Computed values

r2SCANh gives Ga$_{17}$As$_{7}$O$_{42}$ in P1, no. 1 (ISPIN = 1) a formation energy from the elements of -1.80 eV/atom.
r2SCAN+rVV10 predicts that HgSn(BO$_{3}$)$_{2}$ in R-3, no. 148 has a formation energy from the elements of -1.98 eV/atom.
r2SCAN gives Ag$_{16}$Cd$_{8}$RhSi$_{7}$O$_{32}$ in P1, no. 1 a formation energy from the elements of -1.34 eV/atom.
r2SCAN+rVV10 gives KIn$_{5}$Se$_{8}$ in C2/m, no. 12 a formation energy from the elements of -0.81 eV/atom.
r2SCAN gives rock-salt thorium nitride a formation energy from the elements of -1.73 eV/atom. When ThN (Fm-3m) is measured, the formation enthalpy is -391.2 kJ/mol (298 K).
PBEsol predicts that Cs$_{24}$Pr$_{7}$AlO$_{24}$ in Cm, no. 8 has a formation energy from the elements of -1.84 eV/atom.
r2SCAN gives SnGe in F-43m a formation energy from the elements of 0.03 eV/atom.
r2SCAN predicts that Co$_{2}$GaAl in P4/mmm, no. 123 has a formation energy from the elements of -0.37 eV/atom.
r2SCAN+rVV10 predicts that Ag$_{4}$SnTe$_{5}$ in I4/m, no. 87 has a formation energy from the elements of -0.08 eV/atom.
r2SCAN gives BaMgO$_{2}$ in P3$_{1}$21, no. 152 a formation energy from the elements of -2.83 eV/atom.
r2SCANh gives Cu$_{7}$MnCr$_{8}$O$_{32}$ in P-1, no. 2 a formation energy from the elements of -1.41 eV/atom.
r2SCAN predicts that Ca2NiCoN2 in P42/mnm has a formation energy from the elements of -0.73 eV/atom.
r2SCAN+rVV10 predicts that Sc$_{2}$SiSe in I4$_{1}$/amd, no. 141 has a formation energy from the elements of -1.34 eV/atom.
r2SCAN+U gives La$_{3}$Cu$_{28}$ScO$_{48}$ in R3, no. 146 a formation energy from the elements of -0.96 eV/atom.
HSEsol predicts that rock-salt magnesium telluride has a formation energy from the elements of -0.99 eV/atom. In experiments on MgTe (P63mc), the formation enthalpy is -208 kJ/mol (powder, tabulated experimental enthalpy).
r2SCAN+rVV10 gives CaEu$_{2}$Zn in P4/mmm, no. 123 a formation energy from the elements of -0.15 eV/atom.
r2SCAN predicts that TmAu4 in I4/m has a formation energy from the elements of -0.66 eV/atom.
HSE06+D3 gives YBiTe$_{3}$ in R3m, no. 160 a formation energy from the elements of -0.95 eV/atom.
r2SCAN gives LaCo$_{5}$P$_{3}$ in Cmcm, no. 63 a formation energy from the elements of -0.72 eV/atom.
r2SCAN gives HeTi$_{6}$Cr$_{6}$As$_{6}$ in Amm2, no. 38 (ISPIN = 1) a formation energy from the elements of -0.35 eV/atom.
r2SCAN+U gives NiPtO2 in R-3m a formation energy from the elements of -0.91 eV/atom.
PBEsol predicts that CaTi2Rh3 in P4/mmm has a formation energy from the elements of -0.68 eV/atom.
r2SCAN+rVV10 predicts that Cd2In2Se5 in R3m has a formation energy from the elements of -0.64 eV/atom.
HSE06 predicts that CaTe3O8 in C2/c has a formation energy from the elements of -1.39 eV/atom.